DFT results

At the GGA-PBEsol level, Cs4ZnCl6 (space group Im-3m, No. 229) (under uniaxial strain of +3% in the [001] direction) shows a total energy per atom referenced to zero strain of 1.298 meV atom⁻¹ and a uniaxial stress (tension positive) of 0.458 GPa. At the PBE+D3(BJ) level, ordered Sn0.2Si0.8C (space group R3m, No. 160) shows a hole eff. mass (directional harmonic avg.) of 0.589 m_0. According to PET-MAD-S 1.6+D3(BJ) (machine-learned potential), KHgSb (space group P63/mmc, No. 194) has a stiffness matrix element C44 of 12.83 GPa, a Poisson's ratio (Hill) of 0.221, a longitudinal sound velocity vl (polycrystalline) of 2.870 km/s, a polycrystalline transverse sound velocity of 1.717 km/s and a θD^el of 176.3 K. At the GGA-PBE level, CdSnO3 (space group Cm, No. 8) (ε_biax = +2% in the (100) plane) (remark: doubtful: the gap is so narrow that the bands may be inverted) shows an electron band mass of 0.09 m_0. At the PBE+rVV10L level, Ta4CN (space group P31m, No. 157) shows a calculated band gap of 0.0 eV. At the GGA-PBE level, CrMn3O6 (space group R3) shows an electronic density of states near the Fermi level (within about 0.2 eV) of 0.472 states/eV per atom, a spin polarisation near the Fermi level of 99.56 % and a highest spin moment of any atom of 3.860 Bohr magnetons. According to PET-OMat-S (machine-learned potential), Mn6GaGe (space group P4/mmm, No. 123) has a Hill shear modulus of 60.60 GPa, an E_Hill of 159.2 GPa, a stiffness matrix element C11 of 278.6 GPa, a stiffness matrix element C12 of 22.81 GPa, a stiffness matrix element C13 of 127.2 GPa and a stiffness matrix element C33 of 171.0 GPa. At the GGA-PBEsol level, VPtNi (space group Pmmm, No. 47) (ε_biax = -3% in the (001) plane) shows an a-axis lattice constant of 2.577 Å, a unit-cell parameter b of 3.484 Å, a lattice constant c of 8.185 Å, a ρ of 13.78 g/cm³, a mean nearest-neighbor separation of 2.517 Å and a shortest Ni nearest-neighbour distance of 2.443 Å. According to GGA-PBE, ordered MgS0.25Se0.5Te0.25 (space group Pm, No. 6) has an electron band mass of 0.21 m_0. At the GGA-PBE level, Ni3Al (space group Pm-3m) (on the lattice of Ni3Sb) shows an electronic density of states near the Fermi level (within about 0.2 eV) of 0.958 states/eV per atom, a mean Fermi speed of 2.223 10⁵ m/s, a spin polarisation near the Fermi level of -55.82 % and a highest spin moment of any atom of 0.299 Bohr magnetons. In experiments on unstrained Ni3Al (cubic Cu3Au type (L1_2), Pm-3m), the ordered moment is 0.075 μB (for Ni, magnetisation). According to GGA-PBE, Rb4CrPtF12 (space group R-3m) (on the lattice of K4CrPtF12) has a net spin moment of 0.1 μ_B/atom. According to PET-OMAD-S (machine-learned potential), Co2ZrSi2 (space group I4/mmm, No. 139) (ε_biax = -1.5% in the (001) plane) has a total energy per atom referenced to zero strain of 6.264 meV atom⁻¹ and a mean in-plane normal stress in the tension-positive convention of -5.462 GPa. According to GGA-PBEsol, LuFeBC (space group P4mm, No. 99) (in the ScFeBC lattice) has a mean nearest-neighbor separation of 1.850 Å and an average first-shell bond length around the Lu site of 2.559 Å. At the GGA-PBE level, YSc2N3 (space group P-3m1) (+1% uniaxial strain along [0001]) shows a mean atomic volume of 13 Å3/atom. At the GGA-PBE level, cotunnite SrF2 shows a calculated minimum direct band gap of 6.999 eV. At the PW91 level, ordered Cd0.6Zn0.4O (space group R-3m, No. 166) (+2% strain along the [0001] axis, no transverse cell relaxation) shows a calculated band gap of 0.0 eV. Experiment gives Cd0.6Zn0.4O (alloy, Fm-3m) an optical gap of 3.0 eV (film, Transmission and reflection).